DFT results

Formula & Space group & System & Method & Remark & ω_max(Γ) [cm-1] & expt. \\
\hline
orthorhombic Ga2AlAs3 & Imm2, no. 44 & -1% isotropic strain within the (001) plane & PBEsol & without LO-TO splitting & 362 & - \\
rhombohedral CoNi2Pd2 & R3m, no. 160 & - & PET-OMat-S (machine-learned potential) & without LO-TO splitting & 273 & - \\
tetragonal La3BiAl2O9 & P4/mmm, no. 123 & - & MACE-MPA-0 (machine-learned potential) & without LO-TO splitting & 802 & - \\
monoclinic HfTiS2Se2 & C2, no. 5 & - & PET-OMat-S (machine-learned potential) & without LO-TO splitting & 389 & - \\
monoclinic HfPtS2Se2 & P2/m, no. 10 & - & MACE-MPA-0+D3(BJ) (machine-learned potential) & without LO-TO splitting & 305 & - \\
tetragonal TiVNbCo9 & P4mm, no. 99 & - & MACE-MPA-0 (machine-learned potential) & without LO-TO splitting & 280 & - \\
GeSi3 & P-4m2 & - & LDA & without LO-TO splitting & 498 & Si0.75Ge0.25 (diamond-type random alloy, Fd-3m): highest zone-centre phonon 502 cm⁻¹ (film, 300 K, Raman scattering) \\
hexagonal SiGe & P63/mmc, no. 194 & ε_[11-20] = +1.2%, uniaxial & Tersoff (force field) & without LO-TO splitting & 500 & Si0.5Ge0.5 (diamond-type random alloy, Fd-3m): highest zone-centre phonon 490 cm⁻¹ (film, 300 K, Raman scattering) \\
WS2 & P63/mmc & +3% uniaxial strain along [11-20] & PBE+D3(BJ) & without LO-TO splitting & 433 & unstrained WS2 (P63/mmc): highest zone-centre phonon 438.3 cm⁻¹ (powder, 300 K, infrared reflectance) \\
beta-NaS & P63/mmc & - & PBE & without LO-TO splitting & 433 & highest zone-centre phonon 450 cm⁻¹ (powder, Raman) \\
boron nitride (BN) & - & 2D slab, +1% equibiaxial in-plane strain & Tersoff (force field) & without LO-TO splitting & 1603 & - \\
trigonal MgTl2C2 & P-3m1, no. 164 & - & PET-OMat-S (machine-learned potential) & without LO-TO splitting & 315 & - \\